CoNi8CuSn2 (P3m1)
functional: vdW-DF-cx
net magnetic moment μ: 0.26 μB per atom

C6H18AlCl3N2 (Pnma), -1% uniaxial strain parallel to [100]
functional: r2SCAN+D3(BJ)
atomic volume: 9.8 Å³/atom
experiment: unstrained C6H18AlCl3N2 (Pnma): volume = 10.38 Å³/atom (203 K, diffraction)